Computed values

We ran PET-OMAD-S (machine-learned potential) on O3-NaScO2 and found that its volume is 12 A^3/atom. As measured, it has a volume of 11.77 Å³/atom (diffraction).
We ran r2SCAN meta-GGA on MoCu [#123] and found that its volume is 14 A^3/atom.
We ran GGA-PBEsol on GaN (+0.75% biaxial strain in the (0001) plane) and found that its volume is 11 A^3/atom. Measurements on unstrained GaN (P63mc) find a volume of 11.52 Å³/atom (diffraction).
We ran GGA-PBEsol on Cu2InAlO4 [#166] and found that its volume is 12 A^3/atom.